Simulation summary

Q: What does r2SCAN+rVV10 give for Cs$_2$In$_3$Br$_9$ in P-3m1, No. 164?
A: The cell volume per atom is 33 Å³ per atom.

Q: What does PBE give for TiVO$_4$ in I4$_1$md, No. 109?
A: The cell volume per atom is 10 Å³ per atom.

Q: What does r²SCAN give for CeCrB$_4$ in Pbam, No. 55?
A: The cell volume per atom is 10 Å³ per atom.

Q: What does r²SCAN give for EuLuN$_2$ in P4/mmm, No. 123?
A: The cell volume per atom is 15 Å³ per atom.

Experimentally, Na5NiO2S (P4/mmm) has a volume of 18.99 Å³/atom (diffraction).
Task: estimate the r²SCAN result for Na$_5$NiO$_2$S in P4/mmm, No. 123.
Answer: cell volume per atom 18 Å³ per atom

Q: What does r²SCAN give for Pb$_2$HgWO$_6$ in C2, No. 5?
A: The cell volume per atom is 16 Å³ per atom.

Q: What does r²SCAN give for TmPdZn in Pnma, No. 62?
A: The cell volume per atom is 19 Å³ per atom.

Q: What does r²SCAN give for Mn$_2$Co$_3$Sb$_2$ in R3m, No. 160?
A: The cell volume per atom is 14 Å³ per atom.